Formula	Space group	Method	Remark	Result	expt.
RbLiMnI4	I-4, no. 82	r2SCAN+U	the magnetic order is undecided	largest local moment 4.56 μ_B; volume magnetization μ_0M 0.00 T; E(lowest non-FM order) − E(FM) 0.0 meV per magnetic atom	-
paraelectric SbSI	-	diffusion Monte Carlo on cohesion (with LDA's fixed nodes, against r2SCAN+rVV10)	-	DMC correction to the cohesive energy -0.21 eV atom⁻¹	-
Na2TiWO4	Pmma, no. 51	r²SCAN	-	total magnetic moment per atom 0.00 Bohr magnetons per atom	-
Ag2PSe3	R-3	optB86b-vdW	-	cell volume per atom 22.2 Å3/atom	Ag2PSe3 (P212121): volume = 22.54 Å³/atom (diffraction)